{"formula": "rhombohedral Ba1 Cu2 Ni1", "sg": "R-3m", "xc": "optB86b-vdW", "density of states within about 0.2 eV of the Fermi energy [states/eV per atom]": 0.556, "Fermi-surface average of vF [10⁵ m/s]": 4.464}
{"formula": "tetragonal As1 Ge2 La1 Pt1", "sg": "I4mm", "xc": "DFT (PBEsol)", "density of states within about 0.2 eV of the Fermi energy [states/eV per atom]": 0.331, "Hill-averaged shear modulus GH [GPa]": 35.76, "aggregate Young's modulus Y (VRH) [GPa]": 96.38, "elastic stiffness c11 [GPa]": 187.3, "elastic stiffness c12 [GPa]": 51.76, "elastic stiffness c13 [GPa]": 81.52}
{"formula": "hexagonal Cu2 Sn2 Y1 Zr1", "sg": "P-6m2", "xc": "DFT-LDA", "density of states within about 0.2 eV of the Fermi energy [states/eV per atom]": 0.359}
{"formula": "tetragonal Ag1 Au1 In1 Sn1", "sg": "I-4m2", "xc": "HSE06 hybrid DFT", "density of states within about 0.2 eV of the Fermi energy [states/eV per atom]": 0.313, "elastic stiffness c11 [GPa]": 95.90, "elastic stiffness c12 [GPa]": 69.39, "elastic stiffness c13 [GPa]": 55.33, "elastic stiffness c33 [GPa]": 93.36, "elastic stiffness c44 [GPa]": -9.68}
{"formula": "monoclinic Ru1 Si1", "sg": "P21/c", "xc": "r²SCAN+SOC", "density of states within about 0.2 eV of the Fermi energy [states/eV per atom]": 0.476}
{"formula": "tetragonal Au3 Zr1", "sg": "I4/mmm", "xc": "HISS", "density of states within about 0.2 eV of the Fermi energy [states/eV per atom]": 0.435, "Fermi-surface average of vF [10⁵ m/s]": 6.698}
{"formula": "SnGe4", "sg": "R3m", "xc": "DFT (PBEsol)", "density of states within about 0.2 eV of the Fermi energy [states/eV per atom]": 0.055, "Hill-averaged shear modulus GH [GPa]": 36.09, "aggregate Young's modulus Y (VRH) [GPa]": 90.08, "elastic stiffness c11 [GPa]": 110.7, "elastic stiffness c12 [GPa]": 38.21, "elastic stiffness c13 [GPa]": 29.11}
{"formula": "ZrNi5", "sg": "Cmmm", "xc": "WC", "density of states within about 0.2 eV of the Fermi energy [states/eV per atom]": 1.017}
{"formula": "rhombohedral As1 Ga1 Ge1", "sg": "R-3m", "xc": "optPBE-vdW", "density of states within about 0.2 eV of the Fermi energy [states/eV per atom]": 0.034}
{"formula": "cubic ordered V3Ge0.5Sn0.5", "sg": "Pm-3", "xc": "HSE12s", "density of states within about 0.2 eV of the Fermi energy [states/eV per atom]": 1.066}
{"formula": "tetragonal Ru1 Si2 Zr2", "sg": "P4/mbm", "xc": "r2SCAN meta-GGA", "density of states within about 0.2 eV of the Fermi energy [states/eV per atom]": 0.339}
{"formula": "tetragonal ordered Hf0.5Ti1.5MoPt", "sg": "I4mm", "case": "(110) plane strained biaxially by +2.4%", "xc": "vdW-DF2", "density of states within about 0.2 eV of the Fermi energy [states/eV per atom]": 0.680, "total energy per atom referenced to zero strain [meV per atom]": 13.17, "direction-averaged in-plane stress σip (positive for tension) [GPa]": 5.200}
{"formula": "hexagonal Ge1 N1 Zr2", "sg": "P63/mmc", "xc": "rev-vdW-DF2", "density of states within about 0.2 eV of the Fermi energy [states/eV per atom]": 0.422}
{"formula": "orthorhombic C1 Hf3 N3 Ti1", "sg": "Pmmm", "xc": "HSEsol", "density of states within about 0.2 eV of the Fermi energy [states/eV per atom]": 0.285}
{"formula": "tetragonal ordered Zr0.5Ti0.5AgCuIn", "sg": "P-4m2", "xc": "DFT (PBEsol)", "density of states within about 0.2 eV of the Fermi energy [states/eV per atom]": 0.464}
{"formula": "orthorhombic Al1 Mo1 Si1", "sg": "Fdd2", "case": "at the lattice parameters of TaAlSi", "xc": "HSE12s+SOC", "density of states within about 0.2 eV of the Fermi energy [states/eV per atom]": 0.504}
{"formula": "orthorhombic Ag1 Al1 Ca1 Zn2", "sg": "Imm2", "case": "at the lattice parameters of SrAgZn2Al", "xc": "vdW-DF3-opt2", "density of states within about 0.2 eV of the Fermi energy [states/eV per atom]": 0.512}
{"formula": "tetragonal Ta2 Ti1 W1", "sg": "P4/mmm", "xc": "r2SCAN meta-GGA", "density of states within about 0.2 eV of the Fermi energy [states/eV per atom]": 1.331, "Fermi-surface average of vF [10⁵ m/s]": 4.113}
{"formula": "monoclinic Hg3 Mg1 Ni1 Rh1", "sg": "C2/m", "case": "P = 4 GPa", "xc": "HSE06 hybrid DFT", "density of states within about 0.2 eV of the Fermi energy [states/eV per atom]": 0.334}
{"formula": "tetragonal Pd1 Pt3", "sg": "I4/mmm", "case": "+3% biaxial strain in (001), no Poisson relaxation", "xc": "rMS-RPBEl", "density of states within about 0.2 eV of the Fermi energy [states/eV per atom]": 1.845, "Fermi-surface average of vF [10⁵ m/s]": 2.932, "total energy per atom referenced to zero strain [meV per atom]": 41.87, "direction-averaged in-plane stress σip (positive for tension) [GPa]": 13.73}
{"formula": "body-centered cubic Mo", "case": "+1.5% uniaxial deformation along [001]", "experiment": "Mo (Im-3m): product of resistivity and mean free path 6.2 10⁻¹⁶ Ω m² (film, 295 K, by Fuchs' model, Fuchs-Sondheimer fit of resistivity against thickness); unstrained Mo (Im-3m): plasma energy 7.46 eV (by Drude fit to optical constants), plasma energy 7.5 eV", "xc": "LAK", "density of states within about 0.2 eV of the Fermi energy [states/eV per atom]": 0.545, "Fermi-surface average of vF [10⁵ m/s]": 8.072, "isotropically averaged Drude plasma energy [eV]": 7.985, "intraband plasma energy for polarisation parallel to the basal plane [eV]": 8.001, "bare c-axis plasma frequency ωp,c [eV]": 7.952, "bulk resistivity × MFP, directional mean [10⁻¹⁶ Ω m²]": 7.009}
{"formula": "trigonal Ni2 Pt7", "sg": "P-31m", "case": "P = 5 GPa", "xc": "HSE06 hybrid DFT", "density of states within about 0.2 eV of the Fermi energy [states/eV per atom]": 0.500, "maximum site-projected spin moment [μB]": 1.476}
{"formula": "orthorhombic Cu1 Nb1 Rh1 Ru1", "sg": "Pmmm", "xc": "SCAN", "density of states within about 0.2 eV of the Fermi energy [states/eV per atom]": 0.874, "Fermi-surface average of vF [10⁵ m/s]": 2.879}
{"formula": "tetragonal Ag1 O1 Y1", "sg": "P4/nmm", "xc": "HSE06 hybrid DFT", "density of states within about 0.2 eV of the Fermi energy [states/eV per atom]": 0.128, "Hill-averaged shear modulus GH [GPa]": 29.16, "aggregate Young's modulus Y (VRH) [GPa]": 76.95, "elastic stiffness c11 [GPa]": 126.0, "elastic stiffness c12 [GPa]": 69.93, "elastic stiffness c13 [GPa]": 38.64}